Computed values

tetragonal SrRhAl4Si2 in P4/mmm was studied in r²SCAN, where its maximum zone-center phonon frequency without the nonanalytic correction equals 423 cm^-1.

rhombohedral RbPrS2 in R-3m was studied in r2SCAN+rVV10, where its maximum zone-center phonon frequency without the nonanalytic correction equals 259 cm^-1, its frequency ω of the phonon with the highest Raman intensity equals 207 cm^-1, its scattering efficiency S of the strongest band at Raman shifts above 50 cm⁻¹ equals 298.5 10⁻⁹ per cm and steradian, its integrated intensity of the strongest Raman mode normalized to the total spectral area equals 83 % and its total Raman scattering efficiency above 50 cm⁻¹ (excluding LO modes) equals 360.7 10⁻⁹ per cm and steradian.

Within r²SCAN, CaSm2Ni2 in R-3m is found to have a maximum zone-center phonon frequency without the nonanalytic correction of 287 cm^-1, a lowest optical phonon frequency of 52 cm^-1 and a frequency ω for in-phase motion of calcium and its periodic copies of 75 cm^-1.

Within r²SCAN, tetragonal Sc3C4 in P4/mnc is found to have a maximum zone-center phonon frequency without the nonanalytic correction of 1721 cm^-1, a lowest optical phonon frequency of 82 cm^-1 and an rms vibrational wavenumber of 555 cm^-1.

In the lab, SmNbO4 (C2/c) shows a highest zone-centre phonon of 808.7 cm⁻¹ (polycrystal, Raman). M-fergusonite SmNbO4 was studied in r²SCAN, where its maximum zone-center phonon frequency without the nonanalytic correction equals 811 cm^-1, its frequency of the most intense Raman mode in the 120–400 cm⁻¹ range equals 328 cm^-1, its absolute Raman efficiency of the dominant line in the 120–400 cm⁻¹ window equals 243.5 10⁻⁹ per cm and steradian, its integrated intensity of the strongest Raman peak between 120 and 400 cm⁻¹ relative to the whole spectrum equals 19 % and its total Raman scattering efficiency in the 120–400 cm⁻¹ range (excluding LO modes) equals 575.5 10⁻⁹ per cm and steradian.

delafossite CuScO2 in R-3m was studied in r2SCAN+U, where its maximum zone-center phonon frequency without the nonanalytic correction equals 693 cm^-1, its strength of the most intense infrared absorption line normalised to the summed strength of all lines equals 71 %, its band strength A of the most intense infrared absorption equals 2117 km/mol per formula unit, its summed intensity of all IR-active modes per unit volume equals 58.79 km/mol per Å³ and its frequency ω of the phonon with the highest infrared intensity equals 352 cm^-1.

DyNiB4 in I4/mmm was studied in r²SCAN, where its maximum zone-center phonon frequency without the nonanalytic correction equals 1139 cm^-1, its lowest optical phonon frequency equals 110 cm^-1 and its rms vibrational wavenumber equals 559 cm^-1.

tetragonal CaCu2O2 in I4_1/amd was studied in r2SCAN+U, where its maximum zone-center phonon frequency without the nonanalytic correction equals 623 cm^-1, its strength of the most intense infrared absorption line normalised to the summed strength of all lines equals 31 %, its band strength A of the most intense infrared absorption equals 687 km/mol per formula unit and its summed intensity of all IR-active modes per unit volume equals 33.95 km/mol per Å³.

Within r2SCAN+rVV10, orthorhombic BaCu2Sb4 in Fddd is found to have a maximum zone-center phonon frequency without the nonanalytic correction of 204 cm^-1 and a lowest optical phonon frequency of -42 cm^-1.

Within r2SCAN+rVV10, HgReO4 in P-1 is found to have a maximum zone-center phonon frequency without the nonanalytic correction of 1002 cm^-1, a frequency of the most intense Raman mode in the 120–400 cm⁻¹ range of 159 cm^-1, an absolute Raman efficiency of the dominant line in the 120–400 cm⁻¹ window of 392.6 10⁻⁹ per cm and steradian, an integrated intensity of the strongest Raman peak between 120 and 400 cm⁻¹ relative to the whole spectrum of 13 % and a total Raman scattering efficiency in the 120–400 cm⁻¹ range (excluding LO modes) of 1105.3 10⁻⁹ per cm and steradian.

Within r²SCAN, fergusonite-type SmTaO4 is found to have a maximum zone-center phonon frequency without the nonanalytic correction of 818 cm^-1, a frequency of the most intense Raman mode in the 120–400 cm⁻¹ range of 345 cm^-1, an absolute Raman efficiency of the dominant line in the 120–400 cm⁻¹ window of 166.1 10⁻⁹ per cm and steradian, an integrated intensity of the strongest Raman peak between 120 and 400 cm⁻¹ relative to the whole spectrum of 19 % and a total Raman scattering efficiency in the 120–400 cm⁻¹ range (excluding LO modes) of 405.3 10⁻⁹ per cm and steradian.

Within r²SCAN, hexagonal YSc2N in P6_3/mmc is found to have a maximum zone-center phonon frequency without the nonanalytic correction of 427 cm^-1, a lowest optical phonon frequency of 44 cm^-1 and a frequency ω for in-phase motion of yttrium and its periodic copies of 70 cm^-1.

As measured, CuGaO2 (R-3m) has a highest zone-centre phonon of 729 cm⁻¹ (rhombohedral delafossite, Raman spectroscopy). α-CuGaO2 was studied in r2SCAN+U, where its maximum zone-center phonon frequency without the nonanalytic correction equals 722 cm^-1, its strength of the most intense infrared absorption line normalised to the summed strength of all lines equals 65 %, its band strength A of the most intense infrared absorption equals 1365 km/mol per formula unit, its summed intensity of all IR-active modes per unit volume equals 47.78 km/mol per Å³ and its frequency ω of the phonon with the highest infrared intensity equals 385 cm^-1.

In experiments on ZrO2 (monoclinic, P21/c), the highest zone-centre phonon is 753 cm⁻¹ (powder, Raman spectroscopy). Within r²SCAN, orthorhombic ZrO2 in Pbcn is found to have a maximum zone-center phonon frequency without the nonanalytic correction of 768 cm^-1, an absolute Raman efficiency of the dominant line in the 120–400 cm⁻¹ window of 83.2 10⁻⁹ per cm and steradian, an integrated intensity of the strongest Raman peak between 120 and 400 cm⁻¹ relative to the whole spectrum of 9 % and a total Raman scattering efficiency in the 120–400 cm⁻¹ range (excluding LO modes) of 354.1 10⁻⁹ per cm and steradian.

Within r²SCAN, rhombohedral RbNbO3 in R3m is found to have a maximum zone-center phonon frequency without the nonanalytic correction of 609 cm^-1, an absolute Raman efficiency of the dominant line in the 120–400 cm⁻¹ window of 1781.8 10⁻⁹ per cm and steradian, an integrated intensity of the strongest Raman peak between 120 and 400 cm⁻¹ relative to the whole spectrum of 29 % and a total Raman scattering efficiency in the 120–400 cm⁻¹ range (excluding LO modes) of 3873.6 10⁻⁹ per cm and steradian.

Co4B6O13 in I-43m was studied in PBEsol+U, where its maximum zone-center phonon frequency without the nonanalytic correction equals 1061 cm^-1, its frequency ω of the phonon with the highest infrared intensity equals 917 cm^-1, its strength of the most intense infrared absorption line normalised to the summed strength of all lines equals 60 %, its band strength A of the most intense infrared absorption equals 11865 km/mol per formula unit and its summed intensity of all IR-active modes per unit volume equals 95.02 km/mol per Å³.

Within r²SCAN, LiGd3W3SiO16 in P-4 (window: 650 1000) is found to have a maximum zone-center phonon frequency without the nonanalytic correction of 943 cm^-1.

Within r²SCAN, alpha-PdCl2 is found to have a maximum zone-center phonon frequency without the nonanalytic correction of 328 cm^-1, a strength of the most intense infrared absorption line normalised to the summed strength of all lines of 88 %, a band strength A of the most intense infrared absorption of 188 km/mol per formula unit, a summed intensity of all IR-active modes per unit volume of 2.91 km/mol per Å³ and a frequency ω of the phonon with the highest infrared intensity of 322 cm^-1.

In the lab, SiO2 (P3221) shows a highest zone-centre phonon of 1157 cm⁻¹ (1.5 K, infrared reflectivity fit). Within r²SCAN, low quartz (SiO2) is found to have a maximum zone-center phonon frequency without the nonanalytic correction of 1164 cm^-1, a fraction of the full-spectrum IR intensity in the strongest line between 770 and 1250 cm⁻¹ of 47 %, an integrated intensity of the strongest infrared band in the 770–1250 cm⁻¹ region of 1152 km/mol per formula unit, a ΣI_IR/V (770–1250 cm⁻¹) of 51.05 km/mol per Å³ and a strongest IR peak position (770–1250 cm⁻¹) of 1072 cm^-1.

tetragonal Si2OS3 in P-4n2 was studied in r2SCAN+rVV10, where its maximum zone-center phonon frequency without the nonanalytic correction equals 1106 cm^-1, its frequency of the most intense Raman mode in the 120–400 cm⁻¹ range equals 391 cm^-1, its absolute Raman efficiency of the dominant line in the 120–400 cm⁻¹ window equals 496.4 10⁻⁹ per cm and steradian, its integrated intensity of the strongest Raman peak between 120 and 400 cm⁻¹ relative to the whole spectrum equals 39 % and its total Raman scattering efficiency in the 120–400 cm⁻¹ range (excluding LO modes) equals 1072.4 10⁻⁹ per cm and steradian.

hexagonal Cu3CoAl2O6 in P6_3/mcm was studied in r2SCAN+U, where its maximum zone-center phonon frequency without the nonanalytic correction equals 787 cm^-1, its strength of the most intense infrared absorption line normalised to the summed strength of all lines equals 68 %, its band strength A of the most intense infrared absorption equals 4262 km/mol per formula unit, its summed intensity of all IR-active modes per unit volume equals 53.04 km/mol per Å³ and its frequency ω of the phonon with the highest infrared intensity equals 547 cm^-1.

orthorhombic Y2NiB10 in Pbam was studied in r²SCAN, where its maximum zone-center phonon frequency without the nonanalytic correction equals 1246 cm^-1, its lowest optical phonon frequency equals 90 cm^-1 and its rms vibrational wavenumber equals 633 cm^-1.

triclinic Y4Zr3O12 in P-1 was studied in r²SCAN, where its maximum zone-center phonon frequency without the nonanalytic correction equals 718 cm^-1, its absolute Raman efficiency of the dominant line in the 120–400 cm⁻¹ window equals 30.9 10⁻⁹ per cm and steradian, its integrated intensity of the strongest Raman peak between 120 and 400 cm⁻¹ relative to the whole spectrum equals 7 % and its total Raman scattering efficiency in the 120–400 cm⁻¹ range (excluding LO modes) equals 216.9 10⁻⁹ per cm and steradian.

cubic WSi2O7 in Pa-3 was studied in r²SCAN, where its maximum zone-center phonon frequency without the nonanalytic correction equals 1199 cm^-1, its fraction of the full-spectrum IR intensity in the strongest line between 770 and 1250 cm⁻¹ equals 36 %, its integrated intensity of the strongest infrared band in the 770–1250 cm⁻¹ region equals 5981 km/mol per formula unit, its ΣI_IR/V (770–1250 cm⁻¹) equals 88.30 km/mol per Å³ and its strongest IR peak position (770–1250 cm⁻¹) equals 905 cm^-1.